GeSi$_{5}$N$_{8}$ [#82], +3% biaxial strain in the (100) plane
functional: PBEsol
strain energy: 19.06 meV/atom
⟨σ$_{∥}$⟩ (tension positive): 10.39 GPa

α-quartz SiO$_{2}$
functional: PBEsol
volume per atom: 13 Å3/atom
experiment: volume 12.56 Å³/atom (diffraction)

GaAlO$_{3}$ [#161]
functional: PBEsol
volume per atom: 9 Å3/atom

YScBN$_{3}$ [#44]
functional: LDA
volume per atom: 11 Å3/atom